| Compound | Space group | Case | Theory | Remark | Result | observed |
|---|---|---|---|---|---|---|
| Hf1 Ta1 | Cmmm | cell parameters taken from HfZr | PBE | - | mean nearest-neighbor separation 3.099 Å; avg. NN distance at the Ta site (10 neighbors) 3.123 Å | - |
| neodymium monosulfide | Fm-3m | (001)-plane biaxial strain: +2% | r²SCAN | - | calculated energy band gap 0.00 eV | unstrained NdS (NaCl type, Fm-3m): band gap = 0 eV (a metal, no gap) |
| Ba1 Hf2 O6 Sr1 | P4/mmm | (110)-plane biaxial strain: +0.8% | PBEsol | - | volume 14.2 Å³ per atom | - |
| nichromite (nickel chromite) | - | - | PBEsol | - | volume 9.9 Å³ per atom | volume = 10.24 Å³/atom (302 K, diffraction) |
| Al1 As1 Ga1 P1 | R3m | (11-20) in-plane biaxial strain of +1%, no out-of-plane cell relaxation | PBEsol | without LO-TO splitting | top zone-centre optical mode 410 cm-1 | - |
| beta-tin monoselenide | - | (010)-plane biaxial strain: +0.8% | rev-vdW-DF2 | - | lattice parameter a 4.298 Å; b 11.74 Å; lattice constant c 4.307 Å; crystallographic density D$_x$ 6.043 g/cm3; mean nearest-neighbor separation 2.735 Å; min. Sn–1NN distance 2.735 Å | unstrained SnSe (orthorhombic, Pnma): density = 6.18 g/cm³ |
| NbMoCN | Pmm2 | - | PBE | - | electronic density of states near the Fermi level (within about 0.4 eV) 0.366 states/eV per atom; energy relative to the P3m1 ordering with 25% unlike pairs 9.180 meV per atom | - |
| ilmenite TiFeO$_3$ | R-3 | - | PBEsol | - | electronic density of states near the Fermi level (within about 0.2 eV) 0.405 states/eV per atom; spin polarization near E$_F$ -100 %; largest local spin magnetic moment μ$_{spin}$ 3.542 Bohr magnetons; ΔE relative to Pnma -101.8 meV per atom | ordered moment = 4 μB (ilmenite, for Fe) |
| cubic Laves phase HfMo$_2$ | - | uniaxially strained by +0.5% along [110] | PBEsol | - | electronic density of states near the Fermi level (within about 0.2 eV) 0.519 states/eV per atom; ΔE vs. the undeformed cell 0.257 meV per atom; uniaxial tensile stress (negative in compression) 1.012 GPa | - |
| K1 O2 Tl1 | Fd-3m | - | PBEsol | - | crystallographic density D$_x$ 4.151 g/cm3; mean nearest-neighbor separation 2.551 Å; lattice parameter a 9.588 Å; avg. NN distance at the Tl site (4 neighbors) 2.076 Å | - |
| C7 Pb1 Si6 | R3m | - | MACE-MPA-0 (machine-learned potential) | - | bulk modulus K 208 GPa | - |
| orthorhombic chromium orthovanadate | - | uniaxially strained by -1.5% along [001] | PW91 | - | largest local spin magnetic moment μ$_{spin}$ 2.902 Bohr magnetons | unstrained CrVO4 (Cmcm): ordered moment = 2.1 μB (for Cr, 4.2 K) |
| Fe7 La3 Pt2 | R-3m | - | PBE | - | volume 17.3 Å³ per atom | - |
| Mo2 Ta1 W3 | Cm | uniaxially strained by -3% along [010] | EAM (force field) | - | ΔE vs. the undeformed cell 15.31 meV per atom; uniaxial tensile stress (negative in compression) -9.976 GPa | - |
| Al1 Ga1 In4 N6 | Cm | - | PET-OMAD-S (machine-learned potential) | - | G$_{Hill}$ 63.73 GPa; VRH Young's modulus 167.0 GPa | - |
| O9 Pb3 Ti1 Zr2 | Amm2 | - | PBEsol | - | hole effective mass (harmonic mean over directions) 0.541 m0 | - |
| Ir1 K4 O6 Ru1 | C2 | - | PBE | - | volume 14.4 Å³ per atom | - |
| Hf1 Pt1 Se2 Te2 | - | 2D form | LDA | - | lattice parameter a 3.778 Å; b 6.260 Å; mean nearest-neighbor separation 2.582 Å; geometric thickness (center to center of the outermost atoms) 3.444 Å; min. Te–1NN distance 2.638 Å; distance from tellurium to the furthest atom in its first coordination sphere 2.919 Å | - |
| Hg4SSe3 | Cm | - | Stillinger-Weber (force field) | - | volume 27.3 Å³ per atom | - |
| Se5 Te1 | C2 | at p = 3 GPa | PBE | - | lattice parameter a 7.058 Å; b 4.046 Å; lattice constant c 10.57 Å; crystallographic density D$_x$ 5.750 g/cm3; mean nearest-neighbor separation 2.489 Å; min. Se–1NN distance 2.437 Å | - |
| Li2 Mo1 O6 Re1 | R-3 | - | PBE | - | electronic density of states near the Fermi level (within about 0.2 eV) 0.452 states/eV per atom | - |
| Co1 Fe1 | C2/m | uniaxially strained by +4.5% along [010] | WC | - | calculated energy band gap 0.00 eV | unstrained Co1 Fe1 (phase not stated): band gap = 0 eV (metallic, no gap) |
| C14 SrMg$_2$ | - | - | PBEsol | - | electronic density of states near the Fermi level (within about 0.4 eV) 0.738 states/eV per atom | - |
| Zn2SSe | Pmn21 | - | HSE06@PBE | - | calculated energy band gap 2.63 eV | - |